RS-DDH run on double antiperovskite Li6OSI2 finished: computed lowest direct bandgap = 5.097 eV
r2SCAN+rVV10 run on CaBiS2Br (C2/m, no. 12), +3% equibiaxial strain in (010) finished: computed lowest direct bandgap = 2.479 eV
HSE06 run on SnPb3F4Br4 (Cm), +1.6% uniaxial strain along [010], other dimensions held finished: computed lowest direct bandgap = 3.345 eV
PBEsol run on CsLuS2O8 (P-3m1, no. 164) finished: computed lowest direct bandgap = 5.667 eV
PBEsol run on HfZr2TiO8 (I-42m, no. 121), -1% equibiaxial strain in (001) finished: computed lowest direct bandgap = 3.663 eV
HSE06+D3(BJ) run on HfSnSe4 (P2/m, no. 10) (remark: doubtful) finished: computed lowest direct bandgap = 0.857 eV
GW (G0W0 from HSE06) run on Rb2SnBrI3 (Immm, no. 71) finished: computed lowest direct bandgap = 2.051 eV
sX-LDA run on Rh2O3(II)-type indium(III) oxide finished: computed lowest direct bandgap = 2.284 eV; vs experiment: In2O3 (cubic, Ia-3): band gap 2.8 eV
HSE12s run on antifluorite magnesium silicide, at p = 1.5 GPa finished: computed lowest direct bandgap = 2.682 eV; vs experiment: Mg2Si (Fm-3m) at ambient pressure: smallest direct gap 2.17 eV (roughly, at 77 K, by reflectivity)
mBEEF run on SrCa2Sb2 (P-3m1, no. 164) finished: computed lowest direct bandgap = 2.378 eV
HSE06 run on KTlS3 (Cmc21, no. 36), +2.25% shear deformation between [001] and [010] finished: computed lowest direct bandgap = 1.820 eV
HSE06 run on ScGa2Al2N5 (R3m, no. 160), (0001)-plane biaxial strain: +1%, cell clamped out of plane finished: computed lowest direct bandgap = 3.666 eV, energy difference ΔE with respect to the unstrained lattice = 3.297 meV per atom, average in-plane normal stress (+ tensile, − compressive) = 4.474 GPa
HSE12 run on ordered Cd0.6Hg0.4Se (I-4m2, no. 119) finished: computed lowest direct bandgap = 0.991 eV
PBEsol run on Cs5AuI4 (I4/mmm, no. 139) finished: computed lowest direct bandgap = 2.872 eV
GW (G0W0 from r2SCAN) run on YBiO2I2 (P4mm, no. 99), +3% equibiaxial strain in (001) finished: computed lowest direct bandgap = 3.318 eV
r2SCAN0 run on bismuth indate (Pna21, no. 33) finished: computed lowest direct bandgap = 5.397 eV